tetragonal NiAg2Cu4 (I4mm, No. 107), -4.5% biaxial strain in the (001) plane, other dimensions held
functional: PBEsol
average DOS within approximately ±0.2 eV of the Fermi level: 0.342 states/eV per atom

NiAs-type TiAs, -0.8% biaxial strain in the (0001) plane
functional: PBEsol
V/N: 17.0 Å³/atom

orthorhombic TiVRe (Imma, No. 74)
functional: PET-OMAD-S (machine-learned potential)
V/N: 15.1 Å³/atom

orthorhombic Li2PbHfSe4 (Pmm2, No. 25), at 2 GPa
functional: PBEsol
lattice parameter along the a axis: 3.840 Å
unit cell dimension b: 5.395 Å
lattice parameter c: 8.379 Å
density: 6.846 g/cm^3
mean NN distance: 2.676 Å

GeSiCSn (Cm), +1% uniaxial strain along [001]
functional: PET-MAD-S 1.6 (machine-learned potential)
V/N: 18.4 Å³/atom

orthorhombic NbMo (Cmmm, No. 65), -2% biaxial strain in the (001) plane
functional: LDA
remark: without LO-TO splitting
ω_max(Γ): 260 cm-1

orthorhombic W3SeO12 (Pmm2, No. 25)
functional: PET-MAD-S 1.6 (machine-learned potential)
V/N: 13.5 Å³/atom

GdMn3Pb2 (P6/mmm)
functional: PBE+U
lattice parameter along the a axis: 9.968 Å
lattice parameter c: 4.527 Å

hexagonal Zn3GaPAs2 (P-6m2, No. 187), on the lattice of Zn3InPAs2
functional: PBEsol
average DOS within approximately ±0.2 eV of the Fermi level: 0.531 states/eV per atom

akimotoite (MgSiO3) (R-3)
functional: PET-OMat-S (machine-learned potential)
elastic tensor component C44: 93.45 GPa
Hill-averaged Poisson ratio: 0.240
polycrystalline longitudinal sound velocity: 9.701 km/s
aggregate shear-wave velocity V_S: 5.674 km/s
elastic Debye temperature θ_D: 898.1 K
experiment: C44 104 GPa (single crystal, Brillouin spectroscopy at room conditions), Poisson's ratio 0.24 (akimotoite), longitudinal speed of sound 10.1 km/s (akimotoite), transverse speed of sound 5.89 km/s (akimotoite), Debye temperature 943 K (from elastic constants, from the density and sound velocities measured by Weidner and Ito)

tetragonal ZrSnO4 (P-4m2, No. 115)
functional: vdW-DF-cx
V/N: 11.6 Å³/atom

hexagonal Ge3C (P-6m2, No. 187)
functional: MACE-MPA-0 (machine-learned potential)
Hill-averaged shear modulus G_H: 29.53 GPa
E_VRH: 75.50 GPa
elastic tensor component C11: 88.89 GPa
elastic tensor component C12: 28.90 GPa
elastic tensor component C13: 38.79 GPa
elastic tensor component C33: 132.7 GPa

NbWTe4, 2D sheet, +3% uniaxial strain along a shortest lattice vector, other dimensions held
functional: LDA
2D uniaxial stress σ (positive in tension): 2.225 N/m

cubic Sr2PbHfO6 (Fm-3m, No. 225)
functional: MS2
remark: doubtful: it includes the strain energy of another functional's geometry
E_form: -2.65 eV/atom

In3GaSe3S (P3m1)
functional: PBE+D3(BJ)
E_form: -0.51 eV/atom

CdIn2Te4 (Ama2)
functional: r2SCAN
E_form: -0.49 eV/atom

monoclinic ZrNb3O8 (Cm, No. 8)
functional: PBE
E_form: -2.71 eV/atom

cubic In2Ge2O7 (Fd-3m, No. 227), at 6 GPa
functional: PBEsol
hole effective mass (harmonic mean over directions): 1.792 m₀

hexagonal La2BiAlO6 (P-6m2, No. 187)
functional: AM05
remark: doubtful: it includes the strain energy of another functional's geometry
E_form: -2.75 eV/atom

cubic In6AsPO8 (P23, No. 195), on the lattice of Li6AsPO8
functional: PBEsol
mean NN distance: 1.884 Å
average In-site bond length (4 nearest neighbors): 2.012 Å

cubic Au2NiSn (F-43m, No. 216)
functional: MACE-MPA-0 (machine-learned potential)
V/N: 17.3 Å³/atom

1T-TiSe2
functional: rev-vdW-DF2
remark: without LO-TO splitting
ω_max(Γ): 297 cm-1

trigonal PbTa4C4Sn (P3m1, No. 156)
functional: r2SCAN
V/N: 16.7 Å³/atom

wurtzite InP, +4.5% uniaxial strain along [0001]
functional: PBE0
calculated E_g (direct): 1.556 eV
experiment: InP (P63mc): band gap 1.42 eV (nanostructure, 300 K, photoluminescence)